[PET-MAD-S 1.6 (machine-learned potential)] Cd5S4Te (space group R-3m): C44 = 33.06 GPa
[HSE06@PBE] CsRbPtCl6 (space group F-43m, cubic), pressure: 4.5 GPa: calculated energy band gap = 2.9 eV
[PET-OMat-S (machine-learned potential)] MnCuB8 (space group C2/m), at 3 GPa: average volume per atom = 8 Å³ per atom
[DFT-HSE06] GaSc3O6 (space group R3, rhombohedral), biaxially strained by -2% in the (0001) plane: calculated energy band gap = 6.2 eV
[DFT-PBEsol] ZrWMo4N6 (space group P3m1, trigonal): average DOS within approximately ±0.4 eV of the Fermi level = 0.414 states/eV per atom
[LAK] Nb4CN3 (space group Cmmm, orthorhombic), +4.5% [001]/[100] shear strain: average DOS within approximately ±0.2 eV of the Fermi level = 0.366 states/eV per atom
[DFT-PBE] Fe3Pt2Ni7 (space group Pmmm), on the lattice of Fe3Co2Ni7: average DOS within approximately ±0.4 eV of the Fermi level = 0.906 states/eV per atom, near-EF spin polarization = -51.04 %, maximum site-projected spin moment = 2.889 μ_B
[DFT-r2SCAN] Na3CuI4 (space group P-43m, cubic): electron effective mass = 0.32 m_e
[DFT-r2SCAN] potassium chloride (KCl): average volume per atom = 31 Å³ per atom; vs experiment: volume = 31.15 Å³/atom (diffraction)
[DFT-PBE] HfSnSe2Te2, ultrathin sheet, biaxial strain ε∥ = +2.4%: vacuum work function = 5.7 eV
[AM05] SnGeSi2O8 (space group P2/m): direction-averaged hole mass mh (harmonic mean) = 1.335 m_e
[DFT-PBE] orthorhombic tridymite (SiO2) (space group C2221), -1% biaxial strain in the (001) plane: strain energy Es = 0.678 meV per atom, ⟨σ∥⟩ (tension positive) = -0.662 GPa
[GW (G₀W₀@LDA)] sodium sulphide (Na2S) (space group P63/mmc, hexagonal): calculated minimum vertical band gap = 3.097 eV
[DFT-PBEsol] NaCdSb (space group Pnma, orthorhombic), biaxially strained by +0.8% in the (001) plane: strain energy Es = 0.316 meV per atom, ⟨σ∥⟩ (tension positive) = 0.394 GPa
[PET-OMat-S (machine-learned potential)] WTi4C5 (space group R-3m, rhombohedral), biaxially strained by -2.25% in the (0001) plane: strain energy Es = 18.23 meV per atom, ⟨σ∥⟩ (tension positive) = -13.07 GPa
[SevenNet-l3i5 (machine-learned potential)] Mg3Zn5O8 (space group Pm), Pm order with 42% unlike pairs: average volume per atom = 12 Å³ per atom